Calculated properties

PBEsol gives orthorhombic Cu$_{3}$AsS$_{4}$ a volume of 17.8 Å³/atom. Experimentally, Cu3AsS4 (Pmn21) has a volume of 18.27 Å³/atom (diffraction).